Calculated properties

compound	space group	functional	result	expt.
BaCu2O3	No. 65	DFT-r2SCAN	mean coefficient of linear thermal expansion at 100 K 6.5 10⁻⁶/K; mean coefficient of linear thermal expansion at 200 K 10.1 10⁻⁶/K; mean coefficient of linear thermal expansion at 300 K 11.5 10⁻⁶/K; mean coefficient of linear thermal expansion at 400 K 12.2 10⁻⁶/K; mean coefficient of linear thermal expansion at 500 K 12.5 10⁻⁶/K; mean coefficient of linear thermal expansion at 700 K 12.9 10⁻⁶/K	-
SnNb2O6	C2/c	DFT-r2SCAN	mean coefficient of linear thermal expansion at 1000 K 7.0 10⁻⁶/K; mean coefficient of linear thermal expansion at 1300 K 7.1 10⁻⁶/K	-
AgGaTe2	No. 122	r2SCAN+rVV10	mean coefficient of linear thermal expansion at 1000 K 7.8 10⁻⁶/K; mean coefficient of linear thermal expansion at 1300 K 7.8 10⁻⁶/K	-
Ba2MnZn2As2O2	No. 139	DFT-r2SCAN	mean coefficient of linear thermal expansion at 100 K 11.5 10⁻⁶/K; mean coefficient of linear thermal expansion at 200 K 15.0 10⁻⁶/K; mean coefficient of linear thermal expansion at 300 K 15.8 10⁻⁶/K; mean coefficient of linear thermal expansion at 400 K 16.2 10⁻⁶/K; mean coefficient of linear thermal expansion at 500 K 16.3 10⁻⁶/K; mean coefficient of linear thermal expansion at 700 K 16.4 10⁻⁶/K	-
ScAlO3 perovskite	Pnma	DFT-r2SCAN	mean coefficient of linear thermal expansion at 100 K 1.9 10⁻⁶/K; mean coefficient of linear thermal expansion at 200 K 5.2 10⁻⁶/K; mean coefficient of linear thermal expansion at 300 K 7.2 10⁻⁶/K; mean coefficient of linear thermal expansion at 400 K 8.2 10⁻⁶/K; mean coefficient of linear thermal expansion at 500 K 8.8 10⁻⁶/K; mean coefficient of linear thermal expansion at 700 K 9.4 10⁻⁶/K	linear thermal expansion coefficient 9 10⁻⁶/K (283 to 1373 K, high-temperature X-ray powder diffraction)
BaTi2O5	No. 5	DFT-r2SCAN	mean coefficient of linear thermal expansion at 100 K 5.7 10⁻⁶/K; mean coefficient of linear thermal expansion at 200 K 8.9 10⁻⁶/K; mean coefficient of linear thermal expansion at 300 K 10.2 10⁻⁶/K; mean coefficient of linear thermal expansion at 400 K 10.9 10⁻⁶/K; mean coefficient of linear thermal expansion at 500 K 11.3 10⁻⁶/K; mean coefficient of linear thermal expansion at 700 K 11.6 10⁻⁶/K	-
cubic Laves phase NbCr2	-	DFT-r2SCAN	mean coefficient of linear thermal expansion at 100 K 2.9 10⁻⁶/K; mean coefficient of linear thermal expansion at 200 K 5.0 10⁻⁶/K; mean coefficient of linear thermal expansion at 300 K 5.6 10⁻⁶/K; mean coefficient of linear thermal expansion at 400 K 5.9 10⁻⁶/K; mean coefficient of linear thermal expansion at 500 K 6.0 10⁻⁶/K; mean coefficient of linear thermal expansion at 700 K 6.1 10⁻⁶/K	-
α-Al2O3	-	DFT-r2SCAN	mean coefficient of linear thermal expansion at 100 K 0.9 10⁻⁶/K; mean coefficient of linear thermal expansion at 200 K 3.6 10⁻⁶/K; mean coefficient of linear thermal expansion at 300 K 5.6 10⁻⁶/K; mean coefficient of linear thermal expansion at 400 K 6.8 10⁻⁶/K; mean coefficient of linear thermal expansion at 500 K 7.4 10⁻⁶/K; mean coefficient of linear thermal expansion at 700 K 8.1 10⁻⁶/K	linear thermal expansion coefficient 6.7 10⁻⁶/K (sapphire)
ordered Sc0.125Ga0.875N	No. 8	DFT-r2SCAN	mean coefficient of linear thermal expansion at 200 K 2.4 10⁻⁶/K; mean coefficient of linear thermal expansion at 300 K 3.9 10⁻⁶/K; mean coefficient of linear thermal expansion at 400 K 4.7 10⁻⁶/K; mean coefficient of linear thermal expansion at 500 K 5.2 10⁻⁶/K; mean coefficient of linear thermal expansion at 700 K 5.7 10⁻⁶/K; mean coefficient of linear thermal expansion at 1000 K 6.0 10⁻⁶/K	-
Ni3Pt	No. 139	DFT-r2SCAN	mean coefficient of linear thermal expansion at 100 K 6.9 10⁻⁶/K; mean coefficient of linear thermal expansion at 200 K 10.2 10⁻⁶/K; mean coefficient of linear thermal expansion at 300 K 11.2 10⁻⁶/K; mean coefficient of linear thermal expansion at 400 K 11.5 10⁻⁶/K; mean coefficient of linear thermal expansion at 500 K 11.7 10⁻⁶/K; mean coefficient of linear thermal expansion at 700 K 12.0 10⁻⁶/K	-
Al7BN8	No. 8	DFT-r2SCAN	mean coefficient of linear thermal expansion at 1300 K 6.6 10⁻⁶/K	-
Mg2Mo3O8	No. 186	r2SCAN+U	mean coefficient of linear thermal expansion at 100 K 1.3 10⁻⁶/K; mean coefficient of linear thermal expansion at 200 K 4.1 10⁻⁶/K; mean coefficient of linear thermal expansion at 300 K 5.8 10⁻⁶/K; mean coefficient of linear thermal expansion at 400 K 6.7 10⁻⁶/K; mean coefficient of linear thermal expansion at 500 K 7.1 10⁻⁶/K; mean coefficient of linear thermal expansion at 700 K 7.6 10⁻⁶/K	-
ordered CdTe0.2S0.8	No. 119	r2SCAN+rVV10	mean coefficient of linear thermal expansion at 100 K -0.8 10⁻⁶/K; mean coefficient of linear thermal expansion at 200 K 2.1 10⁻⁶/K; mean coefficient of linear thermal expansion at 300 K 3.0 10⁻⁶/K; mean coefficient of linear thermal expansion at 400 K 3.3 10⁻⁶/K; mean coefficient of linear thermal expansion at 500 K 3.5 10⁻⁶/K; mean coefficient of linear thermal expansion at 700 K 3.6 10⁻⁶/K	-
Sc3SnC	Pm-3m	DFT-r2SCAN	mean coefficient of linear thermal expansion at 100 K 4.4 10⁻⁶/K; mean coefficient of linear thermal expansion at 200 K 7.2 10⁻⁶/K; mean coefficient of linear thermal expansion at 300 K 8.4 10⁻⁶/K; mean coefficient of linear thermal expansion at 400 K 9.0 10⁻⁶/K; mean coefficient of linear thermal expansion at 500 K 9.3 10⁻⁶/K; mean coefficient of linear thermal expansion at 700 K 9.6 10⁻⁶/K	-
Zn3V2O8	No. 64	DFT-r2SCAN	mean coefficient of linear thermal expansion at 100 K 5.4 10⁻⁶/K; mean coefficient of linear thermal expansion at 200 K 8.7 10⁻⁶/K; mean coefficient of linear thermal expansion at 300 K 10.0 10⁻⁶/K; mean coefficient of linear thermal expansion at 400 K 10.8 10⁻⁶/K; mean coefficient of linear thermal expansion at 500 K 11.2 10⁻⁶/K; mean coefficient of linear thermal expansion at 700 K 11.6 10⁻⁶/K	linear thermal expansion coefficient 18.1 10⁻⁶/K (298 to 873 K, mean coefficient)
InAl7N8	Cm	DFT-r2SCAN	mean coefficient of linear thermal expansion at 1300 K 5.9 10⁻⁶/K	-
ordered Ge0.25Si0.75	No. 115	DFT-r2SCAN	mean coefficient of linear thermal expansion at 100 K 0.3 10⁻⁶/K; mean coefficient of linear thermal expansion at 200 K 2.5 10⁻⁶/K; mean coefficient of linear thermal expansion at 300 K 3.7 10⁻⁶/K; mean coefficient of linear thermal expansion at 400 K 4.2 10⁻⁶/K; mean coefficient of linear thermal expansion at 500 K 4.5 10⁻⁶/K; mean coefficient of linear thermal expansion at 700 K 4.8 10⁻⁶/K	-
chalcopyrite MgSiAs2	I-42d	DFT-r2SCAN	mean coefficient of linear thermal expansion at 100 K 0.9 10⁻⁶/K; mean coefficient of linear thermal expansion at 200 K 3.8 10⁻⁶/K; mean coefficient of linear thermal expansion at 300 K 5.0 10⁻⁶/K; mean coefficient of linear thermal expansion at 400 K 5.5 10⁻⁶/K; mean coefficient of linear thermal expansion at 500 K 5.7 10⁻⁶/K; mean coefficient of linear thermal expansion at 700 K 5.9 10⁻⁶/K	-
high-pressure δ-V2O5	-	DFT-r2SCAN	mean coefficient of linear thermal expansion at 1000 K 9.9 10⁻⁶/K	-
Sc5Sn3	P63/mcm	DFT-r2SCAN	mean coefficient of linear thermal expansion at 1000 K 12.3 10⁻⁶/K; mean coefficient of linear thermal expansion at 1300 K 12.5 10⁻⁶/K	-
Nb5Pd4P4	No. 87	DFT-r2SCAN	mean coefficient of linear thermal expansion at 1000 K 9.4 10⁻⁶/K; mean coefficient of linear thermal expansion at 1300 K 9.5 10⁻⁶/K	-
Gd2SiO5	No. 14	DFT-r2SCAN	mean coefficient of linear thermal expansion at 1000 K 9.9 10⁻⁶/K; mean coefficient of linear thermal expansion at 1300 K 10.0 10⁻⁶/K	-
chalcopyrite MgSiP2	-	DFT-r2SCAN	mean coefficient of linear thermal expansion at 100 K -0.1 10⁻⁶/K; mean coefficient of linear thermal expansion at 200 K 2.4 10⁻⁶/K; mean coefficient of linear thermal expansion at 300 K 3.8 10⁻⁶/K; mean coefficient of linear thermal expansion at 400 K 4.4 10⁻⁶/K; mean coefficient of linear thermal expansion at 500 K 4.8 10⁻⁶/K; mean coefficient of linear thermal expansion at 700 K 5.1 10⁻⁶/K	-
Cr2AlC	No. 160	DFT-r2SCAN	mean coefficient of linear thermal expansion at 100 K 3.4 10⁻⁶/K; mean coefficient of linear thermal expansion at 200 K 7.5 10⁻⁶/K; mean coefficient of linear thermal expansion at 300 K 9.5 10⁻⁶/K; mean coefficient of linear thermal expansion at 400 K 10.4 10⁻⁶/K; mean coefficient of linear thermal expansion at 500 K 11.0 10⁻⁶/K; mean coefficient of linear thermal expansion at 700 K 11.5 10⁻⁶/K	Cr2AlC (211 MAX phase, P63/mmc): linear thermal expansion coefficient 13.3 10⁻⁶/K (polycrystal, dilatometry)
β-Al2TiO5	No. 63	DFT-r2SCAN	mean coefficient of linear thermal expansion at 100 K 2.2 10⁻⁶/K; mean coefficient of linear thermal expansion at 200 K 5.2 10⁻⁶/K; mean coefficient of linear thermal expansion at 300 K 6.9 10⁻⁶/K; mean coefficient of linear thermal expansion at 400 K 7.9 10⁻⁶/K; mean coefficient of linear thermal expansion at 500 K 8.5 10⁻⁶/K; mean coefficient of linear thermal expansion at 700 K 9.1 10⁻⁶/K	linear thermal expansion coefficient -1.9 10⁻⁶/K (polycrystal, 298 to 1273 K)
Bi2In4S9	No. 165	DFT-r2SCAN	mean coefficient of linear thermal expansion at 100 K 6.2 10⁻⁶/K; mean coefficient of linear thermal expansion at 200 K 9.2 10⁻⁶/K; mean coefficient of linear thermal expansion at 300 K 10.1 10⁻⁶/K; mean coefficient of linear thermal expansion at 400 K 10.5 10⁻⁶/K; mean coefficient of linear thermal expansion at 500 K 10.6 10⁻⁶/K; mean coefficient of linear thermal expansion at 700 K 10.8 10⁻⁶/K	-
BaAgBi	P63/mmc	r2SCAN+rVV10	mean coefficient of linear thermal expansion at 1000 K 14.8 10⁻⁶/K	-
rutile MoO2	P42/mnm	r2SCAN+U	mean coefficient of linear thermal expansion at 200 K 2.7 10⁻⁶/K; mean coefficient of linear thermal expansion at 300 K 4.1 10⁻⁶/K; mean coefficient of linear thermal expansion at 400 K 4.8 10⁻⁶/K; mean coefficient of linear thermal expansion at 500 K 5.2 10⁻⁶/K; mean coefficient of linear thermal expansion at 700 K 5.6 10⁻⁶/K; mean coefficient of linear thermal expansion at 1000 K 5.8 10⁻⁶/K	-
orthorhombic perovskite CaRuO3	-	DFT-r2SCAN	mean coefficient of linear thermal expansion at 100 K 3.0 10⁻⁶/K; mean coefficient of linear thermal expansion at 200 K 6.8 10⁻⁶/K; mean coefficient of linear thermal expansion at 300 K 8.6 10⁻⁶/K; mean coefficient of linear thermal expansion at 400 K 9.5 10⁻⁶/K; mean coefficient of linear thermal expansion at 500 K 10.0 10⁻⁶/K; mean coefficient of linear thermal expansion at 700 K 10.5 10⁻⁶/K	-
Sc4GeTe3	No. 65	DFT-r2SCAN	mean coefficient of linear thermal expansion at 100 K 8.6 10⁻⁶/K; mean coefficient of linear thermal expansion at 200 K 11.8 10⁻⁶/K; mean coefficient of linear thermal expansion at 300 K 12.6 10⁻⁶/K; mean coefficient of linear thermal expansion at 400 K 13.0 10⁻⁶/K; mean coefficient of linear thermal expansion at 500 K 13.2 10⁻⁶/K; mean coefficient of linear thermal expansion at 700 K 13.4 10⁻⁶/K	-
Al5C3N	P63/mmc	DFT-r2SCAN	mean coefficient of linear thermal expansion at 1000 K 9.2 10⁻⁶/K	-
La5Ru3Al2	No. 199	DFT-r2SCAN	mean coefficient of linear thermal expansion at 1000 K 12.4 10⁻⁶/K; mean coefficient of linear thermal expansion at 1300 K 12.4 10⁻⁶/K	-